[r2SCAN+rVV10] C₈H₁₂Br₂Se (C2/c, #15): formation energy = -0.10 eV/atom
[r2SCAN+rVV10 shifted to the HSE06 gap] Na6ZnBr8 (Fm-3m): optical absorption edge at 10 μm⁻¹ (direct transitions only) = 5.68 eV, linear absorption coefficient (direct transitions, 589 nm) = 0.00 per μm, photovoltaic efficiency limit of a 0.5 μm film from direct optical transitions = 0.0 %
[r2SCAN+rVV10] AgCuHgSnTe₄ (I4̄, #82): shear modulus μ = 16.2 GPa, modulus of elasticity in tension = 43.6 GPa, ν = 0.35, mass density = 6.61 g/cm^3, inverse volume compressibility = 48.1 GPa, universal elastic anisotropy index = 0.98
[r2SCAN+rVV10] RbAuTe (P63/mmc): imaginary dielectric function ε_2 (interband only) at 0.5 eV = 14, imaginary dielectric function ε_2 (interband only) at 0.75 eV = 8.0, imaginary dielectric function ε_2 (interband only) at 1 eV = 5.7, imaginary dielectric function ε_2 (interband only) at 1.25 eV = 4.6, imaginary dielectric function ε_2 (interband only) at 1.5 eV = 4.0, imaginary dielectric function ε_2 (interband only) at 2 eV = 3.4
[r2SCAN] NaLiPuS₃ (P2₁/m, #11): formation energy = -1.65 eV/atom
[r2SCAN] Sc₄CoRh₂Ga (R3̄m, #166): net magnetization = 0.00 μB/atom
[r2SCAN+U+rVV10] C4H14N2O10S2V (P-1): electric field gradient V_zz at V = 5.01 ×10²¹ V/m², V quadrupolar asymmetry parameter η_Q = 0.10, absolute value of the nuclear quadrupole coupling constant of vanadium = 6.30 MHz, max. NQR freq. (V) = 1.35 MHz
[r2SCAN] Ir₂Zn₃Sn₂ (P6₃/mmc, #194): per-atom electron population of the occupied Sn(5p) states = 2.8, occupied Sn 5p band centre relative to E_F = -3.63 eV
[r2SCAN+rVV10] InSnS₂ (P1̄, #2): per-atom electron population of the occupied In(5s) states = 1.1, barycentre of the filled part of the In 5s band referenced to the valence band edge E_v = -5.61 eV, per-atom electron population of the occupied In(5p) states = 1.5, per-atom electron population of the occupied Sn(5s) states = 1.7, barycentre of the filled part of the Sn 5s band referenced to the valence band edge E_v = -5.91 eV, per-atom electron population of the occupied Sn(5p) states = 1.8
[r2SCAN] CoPt (R3̄m, #166): formation energy = -0.02 eV/atom [measured: CoPt (P4/mmm): formation enthalpy -25 kJ/mol, or -0.13 eV/atom (thermochemical compilation)]
[r2SCAN] Zr₅Ta (Cm, #8): shear modulus μ = 33.5 GPa, modulus of elasticity in tension = 90.4 GPa, ν = 0.35, mass density = 7.90 g/cm^3, inverse volume compressibility = 101 GPa, universal elastic anisotropy index = 0.73
[r2SCAN] Mg17In12 (I-43m): elastic constant C11 = 68.3 GPa, elastic constant C12 = 33.7 GPa, elastic constant C44 = 7.5 GPa
[r2SCAN] Sr₂Zn₃In₄Sn (P4̄m2, #115): per-atom electron population of the occupied Sn(5s) states = 1.4, occupied Sn 5s band centre relative to E_F = -7.71 eV, per-atom electron population of the occupied Sn(5p) states = 2.9, occupied Sn 5p band centre relative to E_F = -3.38 eV
[r2SCAN+rVV10] GdSBr (P2₁/c, #14): ⟨q_Bader⟩(Gd) = 1.97 e, ⟨q_Bader⟩(S) = -1.25 e, ⟨q_Bader⟩(Br) = -0.72 e
[r2SCAN with spin–orbit coupling] CeMgI₆ (P3̄1m, #162): SOC-induced valence-band spin splitting = 0.00 meV, VB spin-splitting coefficient α = 0.00 eV Å, conduction-band spin splitting Δ_c = 0.00 meV, spin-splitting coefficient α_CB = 0.00 eV Å
[r2SCAN+U+rVV10] KMgNiCl₆ (C2, #5): distance between the nearest nickel and chlorine atoms = 2.25 Å, distance between the nearest magnesium and chlorine atoms = 2.41 Å, distance between the nearest potassium and chlorine atoms = 3.06 Å